trigonal Nb₄V₂Mo₃ [P3̄m1, No. 164] (+1% biaxial strain in the (0001) plane) was studied in r2SCAN+rVV10, where its calculated band gap equals 0.0 eV. Within LAK, hexagonal Ti₆PtAl₂ [P6̄2m, No. 189] (on the lattice of Hf6PtAl2) is found to have a calculated band gap of 0.0 eV. monoclinic MgSn₂O₃ [C2/m, No. 12] (-2% biaxial strain in the (001) plane) was studied in HSE06+D3, where its calculated band gap equals 2.2 eV. Within revPBE0, HfSnPtS6 [P312] is found to have a calculated band gap of 3.0 eV. Within HSE06 hybrid DFT, vysotskite (PdS) is found to have a calculated band gap of 0.9 eV. In experiments on PdS (P42/m), the band gap is 1.6 eV. monoclinic Hf₂S₃Te [C2/m, No. 12] (+1% uniaxial strain along [010]) was studied in rev-vdW-DF2, where its calculated band gap equals 0.0 eV. TaWMo4RhIr [Pmm2] was studied in SOGGA, where its calculated band gap equals 0.0 eV. FeCo2Ga [Fm-3m] (at 6 GPa) was studied in HSE06 hybrid DFT, where its calculated band gap equals 0.0 eV. When FeCo2Ga (Fm-3m) at ambient pressure is measured, the band gap is 0 eV (metallic, no gap). Within GW (G0W0@r2SCAN), orthorhombic ZnPb₃O₄ [Amm2, No. 38] is found to have a calculated band gap of 1.0 eV. hexagonal TiVIr₆ [P6̄m2, No. 187] (at 10 GPa) was studied in DFT (PBEsol), where its calculated band gap equals 0.0 eV. orthorhombic HgZn₃Se₃Te [Imm2, No. 44] was studied in HSE06 hybrid DFT, where its calculated band gap equals 1.0 eV. Within DFT-LDA, Ir2NiCuAl2 [P4mm] (-1.2% uniaxial strain along [110]) is found to have a calculated band gap of 0.0 eV.